First-principles data

Within DFT (LDA), PtCo2Ni (P3m1) (under uniaxial strain of -2.4% in the [1-100] direction) is found to have a computed band-gap energy of 0.0 eV. Within DFT (r2SCAN), Ni20B6Sn3 (Fm-3m) (under uniaxial strain of +1.5% in the [111] direction) is found to have a maximum site-projected spin moment of 0.059 Bohr magnetons, a strain energy of 1.662 meV per atom and an applied uniaxial stress (σ > 0 for tension) of 3.492 GPa. Within DFT (PBE), GeSi5 (Pmma) (pressurized to 1.5 GPa) is found to have a V/N of 21 Å3/atom. In2Ga3P5 (R3m) (-2.25% biaxial strain in the (0001) plane, other dimensions held) was studied in PET-OMat-S (machine-learned potential), where its strain energy equals 12.43 meV per atom and its average in-plane normal stress (+ tensile, − compressive) equals -4.052 GPa. Ta5V2C6Si (R3m) (biaxially strained by +3% in the (0001) plane) was studied in DFT (PBEsol), where its D(E) averaged from about 0.4 eV below to about 0.4 eV above E_F equals 0.482 states/eV per atom, its strain energy equals 31.19 meV per atom and its average in-plane normal stress (+ tensile, − compressive) equals 14.13 GPa. Within SevenNet-l3i5 (machine-learned potential), Fe2Co7Ni (P3m1) is found to have an elastic constant C44 of 103.5 GPa, a Poisson's ratio ν_H in the Hill approximation of 0.342, a longitudinal wave speed c_L in a polycrystal of 7.426 km/s, a transverse acoustic velocity v_T in polycrystalline form of 3.643 km/s and an elastic Debye temperature θ_D of 560.3 K. Within PBE+D3, zinc-blende CdS (F-43m) (+2% uniaxial strain along [001], other dimensions held) is found to have a strain energy of 2.229 meV per atom and an applied uniaxial stress (σ > 0 for tension) of 1.378 GPa. Within DFT (PBEsol), AgCu4NiSn2 (R3m) (at 8 GPa) is found to have a D(E) averaged from about 0.2 eV below to about 0.2 eV above E_F of 0.292 states/eV per atom. Within DFT (PBEsol), TiSiO4 (Cmmm) (using the SnSiO4 cell parameters) is found to have a m_e* of 0.80 m₀. Within PBE+D3(BJ), VMo3S8 (Imm2) is found to have a formation energy per atom of -1.0 eV per atom. Ga2AlN3 (P3m1) (+0.8% uniaxial strain along [0001]) was studied in DFT (PBEsol), where its V/N equals 11 Å3/atom. ordered Sn0.25Si0.25Ge0.5 (R3m) (biaxially strained by -2% in the (0001) plane) was studied in DFT (PBEsol), where its strain perpendicular to the (0001) plane equals 0.949 %. Ba3Ga3Si2VO14 (P321) was studied in LAK, where its computed band-gap energy equals 2.4 eV. ordered Mg0.5Cd0.5Ti2O4 (F-43m) (using the MgNiTi4O8 cell parameters) was studied in DFT (PBEsol), where its computed band-gap energy equals 0.0 eV. Within DFT (PBE), ordered Zr0.5Ti0.5Si (Pmn2_1) (biaxially strained by +1.6% in the (010) plane) is found to have a longest Zr–neighbour distance in the first coordination sphere of 2.942 angstrom and a strain perpendicular to the (010) plane of -1.265 %. Within DFT (PBEsol), SnGeTe2 (R-3m) (-1% biaxial strain in the (11-20) plane) is found to have a strain energy of 2.046 meV per atom and an average in-plane normal stress (+ tensile, − compressive) of -1.156 GPa. AlAg (Pm-3m) was studied in AM05, where its V/N equals 16 Å3/atom. Experiment gives AlAg (R-3m) a volume of 17.18 Å³/atom (diffraction). Within DFT (PBEsol), BaPbTi2O6 (Fm-3m) is found to have an a of 7.906 angstrom, a ρ_calc of 7.207 g/cm³ and an average distance from each atom to its closest neighbor of 2.140 angstrom. Li2ScTaSe4 (P2/m) was studied in DFT (PBE), where its formation energy per atom equals -1.2 eV per atom. ordered Ge0.2Si0.8C (R3m) (biaxially strained by +1.5% in the (0001) plane) was studied in GFN1-xTB (tight binding), where its m_h* (harmonic average over directions) equals 0.791 m₀, its strain energy equals 7.438 meV per atom and its average in-plane normal stress (+ tensile, − compressive) equals 6.758 GPa. Within bond-order (force field), Cd3Se2Te (Cmc2_1) (under uniaxial strain of -3.6% in the [100] direction) is found to have a strain energy of 4.638 meV per atom and an applied uniaxial stress (σ > 0 for tension) of -1.715 GPa. Within LAK, ordered Ta0.5Nb0.5P (Imm2) (Imm2 ordering, 33% unlike pairs) (remark: doubtful: it includes the strain energy of another functional's geometry) is found to have a formation energy per atom of -1.0 eV per atom. SnF2Br2 (Cmmm) (biaxially strained by -2.4% in the (010) plane) was studied in GLLB-SC (remark: doubtful), where its m_h* (harmonic average over directions) equals 2.815 m₀. ordered Hf0.5Zr0.5S2 (P-4m2) was studied in DFT (PBE) (remark: without LO-TO splitting), where its highest-frequency Γ mode without LO–TO splitting equals 368 cm^-1. ordered In0.8Al0.2P (R3m) (using the In4AlAs5 cell parameters) was studied in PBEsol0, where its computed band-gap energy equals 1.5 eV. Experimentally, In0.8Al0.2P (P63mc) has a band gap of 1.8 eV (nanostructure, 300 K, broad cathodoluminescence peak assigned to the shell). Within DFT (r2SCAN), an isolated sheet of ZrSe2 is found to have an IP of 6.0 eV. Cd2HfZrO6 (Fm-3m) was studied in SevenNet-l3i5 (machine-learned potential), where its lowest zone-center optical phonon frequency (negative if imaginary) equals -265.4 cm^-1. Sc3YAl2N6 (Pmm2) was studied in DFT (PBEsol), where its formation energy per atom equals -1.7 eV per atom. Within r²SCAN+D3(BJ), TaPtSe4 (P2/m) (using the TaPtS4 cell parameters) is found to have a D(E) averaged from about 0.2 eV below to about 0.2 eV above E_F of 0.554 states/eV per atom. Within SevenNet-0 (machine-learned potential), Cd4SSeTe2 (C2/m) is found to have a bulk modulus K of 54 GPa. SrTaO3 (Pm-3m) (using the BaTaO3 cell parameters) was studied in MACE-MPA-0 (machine-learned potential), where its lowest zone-center optical phonon frequency (negative if imaginary) equals 41.64 cm^-1. Within DFT (LDA), Tl2Au2SnS4 (Ibam) is found to have a computed band-gap energy of 0.8 eV.